C4H15B11Br6Si (P-1): calculated and measured properties

Volume: lab: 13.51 Å³/atom (150 K, diffraction) | calculated: rVV10 13.03 Å³/atom; r2SCAN+rVV10 13.15 Å³/atom; PET-MAD-S 1.6+D3(BJ) (machine-learned potential) 13.27 Å³/atom; HSE06+D3 13.62 Å³/atom